First-principles data

crystal  space group  method  V/N [Å3/atom]  experimental value
double perovskite Sm2NiMnO6  -  r2SCAN+U  11.2  -
Cu2TiAl  P63/mmc  r²SCAN  13.8  Cu2TiAl (Fm-3m): volume 13.66 Å³/atom (diffraction)
MgZr4Ru5  P4/mmm  r²SCAN  16.9  -
Sc6GeAs3P2  C2/m  r²SCAN  20.0  -
C11H14ClN3O  P21  r2SCAN+rVV10  9.0  -
Li2UNpN4  I-4m2  r²SCAN  13.2  -
C28H14Cl2N4  P-1  r2SCAN+rVV10  10.5  volume 11.19 Å³/atom (274 K, diffraction)
Cs2Cu3CoF10  P-1  r2SCAN+U  15.5  -